Computed values

- CdGeCl6 (space group R-3): HSE06 cell volume per atom 23.7 Å^3/atom
- Rb2MoF6 (space group P-3m1): MACE-MPA-0 (machine-learned potential) cell volume per atom 18.9 Å^3/atom
- CaZrN2 (space group R-3m): PBEsol cell volume per atom 13.0 Å^3/atom
- Pt7Ag (space group Fm-3m): r2SCAN+rVV10 cell volume per atom 15.2 Å^3/atom
- InGaB2As4 (space group Cm), at 10 GPa: LDA cell volume per atom 16.8 Å^3/atom
- ordered Ga0.375Al0.625As (space group Cm), +0.75% uniaxial strain along [001]: GFN1-xTB (tight binding) cell volume per atom 22.6 Å^3/atom
- Sc2Pd3Ag (space group P4mm): SevenNet-0 (machine-learned potential) cell volume per atom 17.5 Å^3/atom
- Mg3Pt2In2 (space group R-3m): PBEsol cell volume per atom 18.9 Å^3/atom
- VSnPtS6 (space group Cm): r2SCAN+D3(BJ) cell volume per atom 19.9 Å^3/atom
- Cu2GeSe3 (space group Cc): PBEsol cell volume per atom 21.2 Å^3/atom; vs observed: volume 21.48 Å³/atom (293 K, diffraction)
- Pt2Pd3Si4 (space group P3m1), at 5 GPa: HSE06 cell volume per atom 15.4 Å^3/atom
- V11Cu (space group Immm): r²SCAN cell volume per atom 13.1 Å^3/atom
- cubic calcium metasilicate perovskite (space group Pm-3m), -0.75% biaxial strain in the (001) plane: HSE06 cell volume per atom 9.0 Å^3/atom; vs observed: unstrained CaSiO3 (P-1): volume 12.18 Å³/atom (diffraction)
- NaYCo4O8 (space group F-43m), -2% biaxial strain in the (001) plane: PBEsol cell volume per atom 10.2 Å^3/atom
- WTa2S4Se2 (space group P-6m2): rev-vdW-DF2 cell volume per atom 20.2 Å^3/atom
- chlorogermane (GeH3Cl) (space group Cmc21): vdW-DF cell volume per atom 17.8 Å^3/atom
- Zr8MnNi (space group C2/m), -1.5% uniaxial strain along [010]: PET-OMat-S (machine-learned potential) cell volume per atom 20.3 Å^3/atom
- C4H8N2O3 (space group P21), at 3 GPa: rVV10 cell volume per atom 7.2 Å^3/atom; vs observed: C4H8N2O3 (P21) at ambient pressure: volume 8.03 Å³/atom (90 K, diffraction)
- Sc3GeN2 (space group P63/mmc), at 1.5 GPa: PBEsol cell volume per atom 13.6 Å^3/atom
- Ni4AgCu (space group Amm2): EAM (force field) cell volume per atom 12.5 Å^3/atom
- Ti6CoPd (space group I4/mmm): HSE06 cell volume per atom 15.5 Å^3/atom
- C2N4O4S3 (space group C2/c), -1% biaxial strain in the (001) plane: HSE06+D3 cell volume per atom 15.5 Å^3/atom; vs observed: unstrained C2N4O4S3 (C2/c): volume 15.61 Å³/atom (293 K, diffraction)
- TiNbCo5Ni (space group Pmm2): r²SCAN (remark: doubtful) cell volume per atom 11.7 Å^3/atom
- Y4CdAuZn2 (space group Pmm2), +0.75% biaxial strain in the (100) plane: SevenNet-0 (machine-learned potential) cell volume per atom 24.1 Å^3/atom
- Sc2CuO4 (space group I4/mmm): MACE-MPA-0 (machine-learned potential) cell volume per atom 10.9 Å^3/atom
- Bi6GeTe3Se2 (space group C2/m): HISS cell volume per atom 29.8 Å^3/atom
- KNbO3 (space group Pm-3m): r²SCAN cell volume per atom 12.8 Å^3/atom; vs observed: KNbO3 (P4mm): volume 12.98 Å³/atom (diffraction)
- C7H6ClNO2 (space group P-1): CHGNet 0.3.0+D3(BJ) (machine-learned potential) cell volume per atom 10.2 Å^3/atom; vs observed: volume 10.99 Å³/atom (293 K, diffraction)
- Cs2NaCoC6N6 (space group Fm-3m), +1.2% biaxial strain in the (001) plane: HSE06 cell volume per atom 21.0 Å^3/atom
- Na6CrFeSi2C2O14 (space group Pm): MACE-MPA-0 (machine-learned potential) (remark: not the ground state) cell volume per atom 12.1 Å^3/atom
- NdPd2Sn2 (space group I4/mmm), -3% uniaxial strain along [100]: PBEsol cell volume per atom 22.1 Å^3/atom
- LaInHgTe3 (space group Cmcm): HSE06 cell volume per atom 34.9 Å^3/atom